First-principles data

## Zr₅Te₄ (I4/m)
r2SCAN+rVV10 results
total magnetic moment per atom: 0.00 Bohr magnetons per atom

## GdBO3 (Pnma)
DFT (r2SCAN) results
V/N: 11.1 Å^3/atom
expt.: GdBO3 (P63/mmc): volume = 12.60 Å³/atom (diffraction)

## PdAu₂TiO₆ (C2/m), (001) surface
r2SCAN+rVV10 results
ionization potential (semilocal DFT): 6.86 eV
semilocal EA: 5.49 eV

## Tb₃Cu₄Si₄ (Immm)
DFT (r2SCAN) results
theoretical density: 7.58 g/cm³
energy relative to competing phases: 14 meV/atom
N(EF): 0.20 per eV per atom

## Si: silicon with 2 C and 2 O added, structure 09bd6a
PBEsol results
net change in energy since the start: 1.56 eV

## AsS₂ (Pm)
r2SCAN+rVV10 results
theoretical density: 3.19 g/cm³
atomisation energy per atom: 3.03 eV atom⁻¹

## HoRu₃B₂ (P6/mmm), (101̄0) surface
RPBE results
RPBE adsorption energy of N: -1.27 eV

## Cs₆S₁₁ (Cm)
r2SCAN+rVV10 results
formation energy: -0.89 eV atom⁻¹